First-principles data

compound  space group  system  functional  result  measured
TiMoSiC  P63mc  -  MACE-MPA-0 (machine-learned potential)  elastic tensor component C44 108.2 GPa; Poisson's ratio (Voigt–Reuss–Hill average) 0.258; longitudinal wave velocity of the polycrystalline aggregate 7.007 km s⁻¹; polycrystalline shear wave velocity 4.000 km s⁻¹; θD from elastic constants 566.1 K  -
rock-salt sodium fluoride  -  at 3 gigapascals  GW (G0W0 from PBE)  computed E_gap 11.06 eV  NaF (Fm-3m) at ambient pressure: band gap = 11.5 eV